{"compound": "wurtzite BP", "space_group": "P63mc", "method": "DFT (r2SCAN)", "volume per atom [Å³/atom]": 11.7, "experiment": "BP (F-43m): volume = 11.77 Å³/atom (diffraction)"}
{"compound": "CuFeIn2O5", "space_group": "P-6m2", "method": "r2SCAN+U", "volume per atom [Å³/atom]": 12.7}
{"compound": "GaSi2Sb", "space_group": "Pmn21", "method": "r2SCAN+rVV10", "volume per atom [Å³/atom]": 24.2}
{"compound": "SrIrAs", "space_group": "I41md", "method": "DFT (r2SCAN)", "volume per atom [Å³/atom]": 22.7}
{"compound": "Al2GeO5", "space_group": "Pmmn", "method": "hybrid DFT (HSE06)", "volume per atom [Å³/atom]": 9.7}
{"compound": "Mn2F7", "space_group": "Cmmm", "method": "r2SCAN+U", "volume per atom [Å³/atom]": 12.6}
{"compound": "Th3HfO8", "space_group": "Pm-3m", "method": "DFT (r2SCAN)", "volume per atom [Å³/atom]": 13.7}
{"compound": "B3NO6", "space_group": "P1", "method": "DFT (r2SCAN)", "volume per atom [Å³/atom]": 17.0}
{"compound": "Zn3AlCrN4", "space_group": "P21/c", "method": "r2SCAN+rVV10", "volume per atom [Å³/atom]": 10.6}
{"compound": "La8CoFe3Ti4Si4N12", "space_group": "P-42m", "method": "DFT (r2SCAN)", "volume per atom [Å³/atom]": 15.7}
{"compound": "CdSnAs", "space_group": "P63mc", "method": "r2SCAN+rVV10", "volume per atom [Å³/atom]": 29.0}
{"compound": "Mo2S5 (dimolybdenum pentasulfide)", "space_group": "Cm", "method": "r2SCAN+rVV10", "volume per atom [Å³/atom]": 20.6}